Relaxed structures from a DFT study of interstitial Co in GaP (F-43m)

They can include metastable forms and reference structures, such as a clean host or a free molecule. Learned potentials proposed many of the starting structures, and made any amorphous part.

A periodic cell (CoGa27P27, charge +1, atomic moments summing to 1.9 μB), relaxed in r2SCAN:
55
Lattice="-8.178 0 8.178 0 8.178 8.178 -8.178 8.178 0" pbc="T T T"
Ga -2.729 2.739 0.032
Ga -0.049 0.089 0.061
Ga -5.492 5.465 0.078
Ga -2.707 0.075 2.687
Ga -5.47 2.739 2.748
Ga -0.042 2.743 2.718
Ga -8.196 5.467 2.744
Ga -2.749 5.462 2.75
Ga -5.47 8.18 2.747
P -4.104 4.091 4.105
P -6.825 6.812 4.104
P -9.549 9.558 4.113
Ga -10.854 5.49 5.44
Ga -5.462 0.04 5.469
Ga -8.181 2.739 5.463
Ga -2.746 2.736 5.466
Ga -5.462 5.456 5.466
Ga -0.069 5.481 5.5
Ga -8.186 8.178 5.454
Ga -2.738 8.179 5.47
Ga -5.47 10.828 5.462
P -6.821 4.091 6.828
P -9.541 6.83 6.839
P -4.095 6.813 6.826
P -12.273 9.541 6.837
P -6.841 9.527 6.84
P -9.557 12.255 6.838
Ga -5.458 2.739 8.187
Ga -8.18 5.457 8.184
Ga -2.733 5.46 8.185
Ga -10.916 8.182 8.195
Ga -5.457 8.175 8.181
Ga -8.192 10.903 8.195
P -6.824 6.823 9.547
P -4.124 9.563 9.542
P -12.257 12.259 9.545
P -9.56 4.119 9.553
P -12.278 6.827 9.563
P -9.549 9.536 9.555
P -14.987 9.57 9.574
P -6.848 12.26 9.571
P -9.552 14.999 9.55
Ga -5.439 5.459 10.86
Ga -8.185 8.18 10.913
Ga -10.908 10.902 10.913
P -12.238 15.019 12.247
P -9.554 6.826 12.275
P -12.265 9.531 12.271
P -6.831 9.54 12.278
P -14.986 12.266 12.287
P -9.549 12.263 12.275
Co -13.652 13.673 13.638
P -9.564 9.567 14.993
P -12.305 12.277 14.99
P -15.047 15.017 15.054

A periodic cell (CoGa27P27, atomic moments summing to 1.1 μB), relaxed in r2SCAN with forces of up to 0.14 eV/Å left:
55
Lattice="-8.178 0 8.178 0 8.178 8.178 -8.178 8.178 0" pbc="T T T"
Ga -0.038 0.05 0.032
Ga -5.498 5.473 0.046
Ga -2.712 0.05 2.705
Ga -5.469 2.725 2.748
Ga -0.007 2.751 2.747
Ga -8.192 5.464 2.742
Ga -2.737 5.458 2.741
Ga -5.465 8.186 2.739
P -4.1 4.09 4.103
P -6.822 6.818 4.104
P -9.544 9.554 4.108
Ga -10.89 5.47 5.44
Ga -8.183 2.725 5.461
Ga -2.739 2.729 5.467
Ga -5.461 5.455 5.467
Ga -0.045 5.459 5.497
Ga -13.628 8.181 5.471
Ga -8.19 8.181 5.463
Ga -2.736 8.181 5.462
Ga -5.48 10.884 5.467
P -6.824 4.088 6.829
P -9.553 6.82 6.83
P -4.099 6.82 6.829
P -12.274 9.541 6.832
P -6.833 9.534 6.839
P -9.561 12.257 6.847
Ga -10.929 2.761 8.183
Ga -8.185 5.459 8.191
Ga -2.735 5.464 8.196
Ga -10.918 8.183 8.19
Ga -5.466 8.178 8.194
Ga -13.637 10.907 8.191
Ga -8.191 10.903 8.198
P -4.111 9.56 9.542
P -12.264 12.259 9.55
P -9.55 4.101 9.555
P -12.279 6.82 9.556
P -6.821 6.813 9.564
P -9.552 9.536 9.557
P -15.001 9.557 9.564
P -6.836 12.259 9.569
P -9.547 14.999 9.554
Ga -8.185 8.181 10.92
Ga -10.914 10.901 10.918
Ga -13.609 13.637 10.896
P -12.238 15.035 12.245
P -9.546 6.817 12.283
P -12.28 9.543 12.285
P -6.819 9.527 12.289
P -14.994 12.292 12.3
P -9.546 12.259 12.276
Co -13.673 13.736 13.585
P -9.568 9.562 14.999
P -12.317 12.306 14.981
P -15.037 15.031 15.037

A periodic cell (CoGa27P27, net moment 1 μB), relaxed in HSE06:
55
Lattice="-8.178 0 8.178 0 8.178 8.178 -8.178 8.178 0" pbc="T T T"
Ga -5.45 5.443 0.026
Ga -2.679 0.015 2.681
Ga -5.442 2.72 2.725
Ga -8.167 5.446 2.721
Ga -2.721 5.441 2.722
Ga -5.448 8.16 2.72
P -4.087 4.085 4.092
P -6.815 6.81 4.091
P -9.525 9.538 4.088
Ga -5.445 0.028 5.448
Ga -8.174 2.727 5.448
Ga -10.865 5.46 5.43
Ga -5.446 10.799 5.446
Ga -10.9 10.897 5.447
Ga -0.022 5.444 5.456
Ga -5.451 5.45 5.454
Ga -8.182 8.166 5.457
Ga -2.716 8.163 5.451
P -6.815 4.086 6.815
P -9.545 6.807 6.822
P -4.084 6.81 6.816
P -12.262 9.547 6.822
P -6.825 9.514 6.831
P -9.546 12.254 6.819
Ga -8.159 0.003 8.162
Ga -10.889 2.716 8.173
Ga -5.446 2.732 8.177
Ga -8.175 5.451 8.179
Ga -10.904 8.177 8.179
Ga -5.454 8.162 8.185
Ga -8.18 10.898 8.181
Ga -10.9 13.623 8.172
P -9.532 4.082 9.535
P -12.257 6.809 9.542
P -14.977 9.534 9.535
P -9.544 9.538 9.549
P -4.086 9.535 9.528
P -12.257 12.267 9.537
P -6.815 12.252 9.548
P -9.519 14.982 9.521
P -6.82 6.809 9.552
Ga -8.169 2.714 10.884
Ga -5.431 5.46 10.873
Ga -8.179 8.176 10.91
Ga -10.908 10.908 10.913
P -9.54 6.805 12.263
P -12.253 9.504 12.256
P -6.816 9.546 12.263
P -15.028 12.245 12.288
P -9.527 12.268 12.259
P -12.243 15.069 12.251
Co -13.257 13.217 13.263
P -9.535 9.536 14.985
P -12.285 12.25 15.028
P -14.977 14.983 14.983

A periodic cell (CoGa27P27, charge -1), relaxed in HSE06 with forces of up to 0.17 eV/Å left:
55
Lattice="-8.178 0 8.178 0 8.178 8.178 -8.178 8.178 0" pbc="T T T"
P -4.084 4.083 4.089
P -6.812 6.813 4.087
P -9.535 9.529 4.086
Ga -5.447 0 5.447
Ga -10.896 10.892 5.45
Ga -8.176 13.624 5.449
Ga -5.449 5.45 5.452
Ga -8.178 8.176 5.46
P -6.816 4.084 6.816
P -9.545 6.798 6.801
P -4.081 6.814 6.814
P -12.266 9.537 6.816
P -6.8 9.541 6.804
P -9.538 12.263 6.812
Ga -8.177 0.009 8.18
Ga -8.181 5.458 8.186
Ga -10.9 8.166 8.168
Ga -5.456 8.177 8.182
Ga -13.622 10.901 8.177
Ga -8.168 10.9 8.168
Ga -10.896 13.62 8.171
Ga -5.447 13.622 8.176
P -9.532 4.071 9.539
P -12.262 6.81 9.539
P -14.986 9.544 9.549
P -9.53 9.529 9.535
P -4.079 9.527 9.541
P -12.248 12.255 9.523
P -6.81 12.259 9.539
P -9.539 14.984 9.541
P -6.797 6.799 9.551
Ga -10.893 5.444 10.894
Ga -13.619 8.17 10.898
Ga -8.167 8.165 10.905
Ga -16.334 10.914 10.924
Ga -10.9 10.9 10.903
Ga -5.445 10.892 10.898
Ga -13.599 13.595 10.888
Ga -8.166 13.621 10.896
Ga -10.912 16.327 10.917
P -9.517 12.258 12.25
P -9.541 6.81 12.268
P -12.256 9.516 12.255
P -6.814 9.54 12.267
P -15.014 12.286 12.274
P -12.282 15.014 12.28
Co -13.273 13.225 13.289
Ga -10.897 8.176 13.621
Ga -13.602 10.874 13.608
Ga -8.177 10.9 13.623
Ga -10.883 13.596 13.601
P -9.545 9.544 14.993
P -12.27 12.284 15.02
P -14.996 15 14.999
Ga -10.921 10.916 16.339

A periodic cell (CoGa27P27, charge +3, net moment 4 μB), relaxed in HSE06 with forces of up to 0.12 eV/Å left:
55
Lattice="-8.178 0 8.178 0 8.178 8.178 -8.178 8.178 0" pbc="T T T"
Ga -0.077 0.077 0.063
Ga -2.689 2.706 0.056
Ga -5.474 5.474 0.123
Ga -2.686 0.08 2.668
Ga -0.07 2.695 2.674
Ga -5.458 2.744 2.757
Ga -8.182 5.465 2.755
Ga -2.75 5.462 2.753
Ga -5.471 8.187 2.76
P -4.103 4.097 4.105
P -6.82 6.809 4.104
P -9.55 9.545 4.124
Ga -5.455 0.108 5.466
Ga -8.175 2.748 5.474
Ga -2.754 2.748 5.46
Ga -10.809 5.484 5.451
Ga -5.463 5.463 5.466
Ga -0.121 5.465 5.464
Ga -8.175 8.178 5.456
Ga -2.757 8.186 5.473
Ga -5.478 10.823 5.473
P -6.822 4.097 6.828
P -9.537 6.84 6.844
P -4.101 6.81 6.826
P -6.847 9.531 6.848
P -9.566 12.25 6.845
P -12.259 9.552 6.851
Ga -5.471 2.75 8.179
Ga -8.178 5.465 8.176
Ga -2.749 5.472 8.185
Ga -10.91 8.192 8.203
Ga -5.457 8.18 8.176
Ga -8.191 10.916 8.204
P -9.551 4.122 9.548
P -6.842 6.838 9.538
P -4.124 9.552 9.543
P -12.263 12.25 9.544
P -12.267 6.837 9.576
P -14.981 9.541 9.552
P -9.554 9.547 9.556
P -6.835 12.255 9.577
P -9.549 14.974 9.554
Ga -5.459 5.477 10.809
Ga -8.197 8.198 10.911
Ga -10.908 10.916 10.919
P -9.568 6.839 12.266
P -12.268 9.545 12.272
P -6.842 9.548 12.269
P -15.014 12.249 12.274
P -9.537 12.253 12.274
P -12.254 15.001 12.268
Co -13.652 13.639 13.635
P -9.557 9.548 14.981
P -12.269 12.265 15.019
P -15.021 15.003 15.031

A periodic cell (CoGa27P27, charge +2, net moment 3 μB), relaxed in DD-RSH-CAM with forces of up to 0.18 eV/Å left:
55
Lattice="-8.178 0 8.178 0 8.178 8.178 -8.178 8.178 0" pbc="T T T"
Ga -0.067 0.08 0.062
Ga -2.694 2.692 0.068
Ga -5.471 5.474 0.128
Ga -2.683 0.08 2.686
Ga -0.064 2.695 2.677
Ga -8.182 5.466 2.747
Ga -5.461 2.746 2.751
Ga -2.75 5.453 2.758
Ga -5.469 8.172 2.754
P -4.103 4.094 4.111
P -6.826 6.818 4.106
P -9.54 9.556 4.119
Ga -5.464 0.128 5.468
Ga -8.184 2.747 5.469
Ga -2.742 2.743 5.462
Ga -10.809 5.467 5.459
Ga -5.464 5.458 5.465
Ga -0.124 5.469 5.482
Ga -8.179 8.175 5.46
Ga -2.751 8.172 5.472
Ga -5.463 10.796 5.468
P -6.822 4.096 6.823
P -9.536 6.839 6.845
P -4.102 6.815 6.828
P -6.842 9.53 6.846
P -12.259 9.566 6.849
P -9.568 12.258 6.85
Ga -5.47 2.744 8.183
Ga -8.179 5.451 8.175
Ga -2.745 5.466 8.188
Ga -10.91 8.189 8.198
Ga -5.458 8.172 8.178
Ga -8.192 10.906 8.198
P -6.849 6.841 9.534
P -12.264 12.256 9.541
P -9.558 4.124 9.553
P -12.256 6.84 9.576
P -14.984 9.548 9.562
P -9.553 9.548 9.555
P -4.125 9.552 9.552
P -6.841 12.259 9.569
P -9.55 14.995 9.555
Ga -5.45 5.478 10.797
Ga -8.197 8.19 10.913
Ga -10.912 10.906 10.915
P -12.25 15.028 12.249
P -9.567 6.838 12.267
P -12.263 9.531 12.266
P -6.847 9.565 12.263
P -15.027 12.24 12.257
P -9.541 12.262 12.264
Co -13.657 13.652 13.622
P -9.565 9.557 14.986
P -12.258 12.247 15.03
P -15.028 15.025 15.043

A periodic cell (CoGa27P27, charge +1, net moment 2 μB), relaxed in DD-RSH-CAM:
55
Lattice="-8.178 0 8.178 0 8.178 8.178 -8.178 8.178 0" pbc="T T T"
Ga -8.178 8.174 0.003
Ga -5.45 2.729 2.731
Ga -2.727 5.449 2.73
Ga -5.46 8.175 2.72
Ga -8.174 10.892 2.721
P -4.088 4.088 4.091
P -6.812 6.808 4.089
P -9.546 9.543 4.089
Ga -8.177 8.178 5.422
Ga -2.728 2.729 5.452
Ga -5.45 5.448 5.452
Ga -10.821 5.534 5.537
Ga -2.717 8.175 5.463
Ga -5.527 10.824 5.531
Ga -8.173 13.634 5.462
P -6.81 4.081 6.813
P -4.086 6.807 6.814
P -12.269 9.543 6.811
P -9.543 12.267 6.813
P -9.493 6.857 6.866
P -6.851 9.498 6.856
Ga -8.179 5.412 8.18
Ga -10.937 8.179 8.182
Ga -5.418 8.179 8.179
Ga -13.638 10.892 8.182
Ga -8.178 10.93 8.18
Ga -2.717 10.892 8.179
Ga -10.896 13.634 8.183
Ga -5.46 13.634 8.177
P -9.545 4.081 9.549
P -12.269 6.807 9.547
P -6.865 6.86 9.493
P -14.995 9.534 9.54
P -9.504 9.499 9.507
P -6.812 12.267 9.547
P -9.538 14.991 9.541
P -4.085 9.543 9.551
P -12.269 12.266 9.55
Ga -5.536 5.537 10.82
Ga -10.83 10.826 10.831
Ga -8.18 8.179 10.94
Ga -8.181 13.634 10.899
Ga -10.895 16.35 10.898
P -9.543 6.807 12.273
P -12.267 9.542 12.27
P -6.809 9.543 12.273
P -14.983 12.266 12.267
Co -12.275 12.29 12.268
P -9.55 12.265 12.272
P -12.266 14.983 12.269
Ga -8.181 10.893 13.64
Ga -13.638 16.35 13.64
P -9.537 9.534 14.998
P -12.264 12.265 14.989
P -14.995 14.992 14.998

A periodic cell (CoGa27P27, charge -1), relaxed in DD-RSH-CAM with forces of up to 0.12 eV/Å left:
55
Lattice="-8.178 0 8.178 0 8.178 8.178 -8.178 8.178 0" pbc="T T T"
Ga -2.631 2.661 0.042
Ga -5.452 5.429 0.032
Ga -8.191 8.163 0.046
Ga -2.675 0.03 2.656
Ga -5.445 8.167 2.727
Ga -8.171 10.826 2.716
P -4.082 4.079 4.072
P -6.811 6.801 4.083
P -9.539 9.519 4.085
Ga -2.733 2.704 5.438
Ga -10.867 5.428 5.447
Ga -5.438 5.44 5.444
Ga -0.049 5.46 5.438
Ga -8.171 8.163 5.44
Ga -5.45 10.86 5.444
P -6.802 4.075 6.807
P -9.524 6.794 6.811
P -4.075 6.812 6.807
P -12.258 9.525 6.806
P -6.824 9.531 6.804
P -9.541 12.246 6.799
Ga -8.156 5.439 8.178
Ga -10.901 8.15 8.159
Ga -5.442 8.182 8.159
Ga -13.61 10.893 8.165
Ga -8.18 10.891 8.17
Ga -10.896 13.608 8.165
P -12.266 6.809 9.529
P -6.795 6.816 9.523
P -14.967 9.527 9.527
P -9.536 9.518 9.53
P -4.089 9.545 9.521
P -12.248 12.255 9.531
P -6.824 12.251 9.538
P -9.537 14.972 9.533
P -9.5 4.084 9.561
Ga -10.903 5.445 10.887
Ga -5.417 5.458 10.866
Ga -8.163 8.158 10.894
Ga -10.89 10.894 10.89
Ga -5.448 10.89 10.893
Ga -8.177 13.609 10.9
P -9.558 6.821 12.245
P -12.258 9.542 12.25
P -15.024 12.281 12.233
P -12.189 15.036 12.219
P -6.8 9.523 12.256
P -9.531 12.244 12.261
Ga -10.902 8.183 13.623
Ga -8.156 10.887 13.617
Co -13.574 13.624 13.625
Ga -13.612 16.343 13.617
P -9.501 9.515 14.977
P -12.226 12.196 15.049
P -15.024 15.003 14.998

A periodic cell (CoGa27P27, charge +3, net moment 4 μB), relaxed in DD-RSH-CAM:
55
Lattice="-8.178 0 8.178 0 8.178 8.178 -8.178 8.178 0" pbc="T T T"
Ga -0.074 0.065 0.059
Ga -2.688 2.701 0.068
Ga -5.479 5.48 0.135
Ga -2.695 0.063 2.677
Ga -0.071 2.689 2.679
Ga -5.471 8.181 2.749
Ga -5.461 2.75 2.754
Ga -8.176 5.47 2.752
Ga -2.755 5.463 2.758
P -4.103 4.088 4.113
P -6.824 6.817 4.111
P -9.557 9.541 4.116
Ga -5.457 0.12 5.472
Ga -8.179 2.75 5.47
Ga -2.742 2.75 5.466
Ga -10.799 5.474 5.454
Ga -5.464 5.467 5.465
Ga -0.123 5.469 5.461
Ga -8.183 8.186 5.46
Ga -2.752 8.186 5.472
Ga -5.466 10.816 5.459
P -6.819 4.09 6.825
P -9.536 6.835 6.849
P -4.105 6.813 6.825
P -6.841 9.531 6.838
P -9.561 12.255 6.849
P -12.259 9.563 6.852
Ga -5.466 2.752 8.187
Ga -8.175 5.461 8.175
Ga -2.746 5.475 8.182
Ga -10.908 8.202 8.198
Ga -5.458 8.188 8.176
Ga -8.191 10.913 8.198
P -6.847 6.84 9.534
P -12.258 12.255 9.545
P -9.555 4.124 9.556
P -12.255 6.838 9.573
P -14.989 9.54 9.552
P -9.552 9.547 9.558
P -4.123 9.55 9.55
P -6.843 12.251 9.573
P -9.551 14.976 9.556
Ga -5.473 5.467 10.803
Ga -8.194 8.204 10.914
Ga -10.91 10.914 10.918
P -15.037 12.238 12.248
P -9.571 6.84 12.262
P -12.267 9.527 12.265
P -6.84 9.557 12.269
P -9.533 12.253 12.264
P -12.249 15.017 12.253
Co -13.642 13.635 13.643
P -9.561 9.552 14.988
P -12.252 12.25 15.037
P -15.031 15.019 15.041

A periodic cell (CoGa27P27, net moment 1 μB), relaxed in DD-RSH-CAM with forces of up to 0.20 eV/Å left:
55
Lattice="-8.178 0 8.178 0 8.178 8.178 -8.178 8.178 0" pbc="T T T"
Ga -5.466 5.434 0.043
Ga -2.664 0.009 2.653
Ga -0.019 2.697 2.68
Ga -2.726 5.444 2.724
Ga -5.451 8.16 2.719
P -4.079 4.074 4.083
P -6.808 6.798 4.081
P -9.529 9.535 4.079
Ga -10.831 5.445 5.426
Ga -5.441 5.438 5.444
Ga -8.169 8.165 5.434
Ga -5.45 10.823 5.445
Ga -10.9 10.882 5.443
Ga -5.443 0.019 5.45
Ga -0.046 5.43 5.464
Ga -2.717 8.159 5.453
P -6.802 4.078 6.81
P -9.52 6.813 6.813
P -4.078 6.797 6.813
P -12.252 9.531 6.818
P -6.813 9.515 6.819
P -9.541 12.235 6.822
Ga -10.866 2.701 8.186
Ga -8.155 5.448 8.168
Ga -10.896 8.163 8.172
Ga -5.433 8.162 8.173
Ga -13.62 10.889 8.17
Ga -8.176 10.879 8.181
Ga -10.895 13.606 8.171
Ga -8.201 16.344 8.201
P -9.533 4.102 9.528
P -12.259 6.809 9.537
P -6.797 6.81 9.537
P -14.982 9.528 9.53
P -9.533 9.518 9.544
P -4.081 9.543 9.527
P -12.244 12.243 9.533
P -6.82 12.24 9.544
P -9.525 14.966 9.526
Ga -5.413 5.439 10.854
Ga -8.163 8.162 10.906
Ga -10.892 10.883 10.902
Ga -5.443 10.886 10.903
Ga -8.168 13.609 10.896
P -12.201 15.057 12.223
P -9.537 6.808 12.259
P -12.252 9.514 12.256
P -6.81 9.533 12.261
P -15.011 12.239 12.253
P -9.522 12.245 12.252
Co -13.543 13.638 13.529
Ga -8.163 10.889 13.626
P -9.528 9.529 14.983
P -12.255 12.252 15
P -15.014 15.014 15.01

A periodic cell (CoGa27P27, charge -1), relaxed in DD-RSH-CAM with forces of up to 0.15 eV/Å left:
55
Lattice="-8.178 0 8.178 0 8.178 8.178 -8.178 8.178 0" pbc="T T T"
Ga -5.458 5.448 0.012
Ga -8.164 5.445 2.722
Ga -5.446 8.162 2.72
P -4.087 4.084 4.089
P -6.817 6.817 4.094
P -9.539 9.529 4.081
Ga -8.171 2.725 5.449
Ga -2.716 8.163 5.45
Ga -10.895 10.889 5.446
Ga -5.446 0.01 5.451
Ga -5.45 5.451 5.454
Ga -8.187 8.18 5.463
Ga -8.187 13.624 5.46
P -6.819 4.095 6.822
P -9.553 6.803 6.806
P -4.091 6.818 6.822
P -12.264 9.542 6.819
P -6.805 9.542 6.81
P -9.543 12.257 6.816
Ga -8.184 0.02 8.181
Ga -2.719 5.447 8.168
Ga -8.19 5.46 8.195
Ga -10.902 8.17 8.174
Ga -5.46 8.18 8.195
Ga -13.625 10.903 8.176
Ga -8.171 10.899 8.175
P -9.534 4.061 9.539
P -12.261 6.806 9.542
P -9.535 9.533 9.539
P -4.074 9.529 9.543
P -12.245 12.257 9.514
P -6.81 12.258 9.546
P -9.531 14.978 9.536
P -6.799 6.798 9.56
P -14.983 9.547 9.552
Ga -10.891 5.436 10.894
Ga -8.168 8.169 10.903
Ga -16.326 10.916 10.936
Ga -10.906 10.906 10.908
Ga -5.443 10.888 10.897
Ga -13.587 13.598 10.89
Ga -10.903 16.321 10.909
P -12.247 9.5 12.249
P -9.512 12.257 12.249
P -9.537 6.806 12.264
P -6.813 9.54 12.268
P -15.013 12.28 12.297
P -12.27 15.031 12.274
Co -13.195 13.175 13.202
Ga -13.598 10.855 13.596
Ga -10.877 13.605 13.593
P -9.553 9.554 14.986
P -12.302 12.288 15.005
P -14.998 15.005 15
Ga -10.939 10.927 16.328

A periodic cell (CoGa27P27, charge -1), relaxed in DD-RSH-CAM with forces of up to 0.21 eV/Å left:
55
Lattice="-8.178 0 8.178 0 8.178 8.178 -8.178 8.178 0" pbc="T T T"
Ga -2.658 2.658 0.03
Ga -5.438 5.427 0.046
Ga -8.162 5.444 2.723
Ga -2.716 5.44 2.727
Ga -10.824 8.17 2.697
Ga -5.444 8.169 2.731
Ga -8.169 10.83 2.705
P -4.088 4.083 4.09
P -6.817 6.823 4.093
P -9.534 9.532 4.093
Ga -5.445 0.023 5.422
Ga -0.053 5.432 5.431
Ga -5.451 5.454 5.449
Ga -10.906 10.888 5.448
Ga -10.812 5.46 5.485
Ga -8.181 8.175 5.459
Ga -5.484 10.799 5.489
P -6.818 4.093 6.81
P -9.532 6.841 6.849
P -4.092 6.824 6.813
P -12.275 9.537 6.815
P -9.552 12.259 6.812
P -6.852 9.524 6.853
Ga -5.441 2.736 8.167
Ga -8.182 5.439 8.188
Ga -2.722 5.448 8.158
Ga -10.911 8.195 8.198
Ga -5.442 8.181 8.188
Ga -8.201 10.908 8.2
P -6.842 6.845 9.522
P -14.965 9.518 9.512
P -12.259 12.287 9.508
P -9.507 14.976 9.513
P -9.521 4.07 9.558
P -12.255 6.812 9.55
P -4.071 9.519 9.554
P -9.566 9.569 9.571
P -6.809 12.255 9.551
Ga -5.462 5.472 10.803
Ga -8.193 8.19 10.912
Ga -10.945 10.95 10.935
Ga -5.442 10.885 10.902
P -15.08 12.264 12.23
P -12.245 15.082 12.222
P -9.557 6.828 12.263
P -12.282 9.544 12.272
P -6.825 9.553 12.263
P -9.531 12.288 12.263
Co -13.198 13.183 13.203
Ga -10.913 8.183 13.622
Ga -8.182 10.912 13.618
P -14.952 14.941 14.941
P -9.505 9.512 14.978
P -12.234 12.216 15.094
Ga -16.311 16.308 16.328

A periodic cell (CoGa27P27, charge +1, net moment 2 μB), relaxed in DD-RSH-CAM with forces of up to 0.11 eV/Å left:
55
Lattice="-8.178 0 8.178 0 8.178 8.178 -8.178 8.178 0" pbc="T T T"
Ga -2.727 2.727 0.002
Ga -5.444 5.445 0.002
Ga -5.444 2.726 2.721
Ga -0.009 2.73 2.72
Ga -2.723 5.445 2.72
Ga -8.177 5.46 2.73
Ga -5.456 8.181 2.731
P -4.096 4.097 4.088
P -6.815 6.82 4.092
P -9.54 9.538 4.087
Ga -2.728 2.73 5.421
Ga -8.186 2.726 5.462
Ga -10.907 5.445 5.462
Ga -5.455 5.46 5.452
Ga -8.176 8.181 5.451
Ga -13.553 8.264 5.533
Ga -5.444 10.907 5.463
Ga -8.257 13.557 5.533
P -6.819 4.096 6.811
P -9.534 6.812 6.81
P -4.091 6.819 6.814
P -6.811 9.537 6.815
P -12.22 9.581 6.864
P -9.575 12.225 6.854
Ga -5.486 2.729 8.178
Ga -8.187 5.445 8.182
Ga -2.726 5.479 8.18
Ga -10.904 8.138 8.181
Ga -5.442 8.187 8.184
Ga -8.142 10.907 8.182
P -9.544 4.087 9.54
P -6.819 6.818 9.55
P -14.997 9.539 9.545
P -4.087 9.547 9.542
P -9.588 9.584 9.495
P -12.231 12.224 9.508
P -9.539 14.997 9.546
P -12.274 6.812 9.552
P -6.812 12.275 9.552
Ga -8.257 8.263 10.827
Ga -13.552 13.556 10.825
Ga -2.733 8.187 10.898
Ga -10.902 10.906 10.941
P -9.533 6.818 12.265
Co -6.811 6.808 12.268
P -12.269 9.537 12.274
P -6.816 9.537 12.269
P -14.992 12.276 12.27
P -9.534 12.275 12.273
P -12.276 14.994 12.274
Ga -10.898 8.187 13.641
P -9.542 9.547 14.998
P -12.265 12.266 14.999
P -14.989 14.994 14.989
Ga -8.187 8.187 16.354
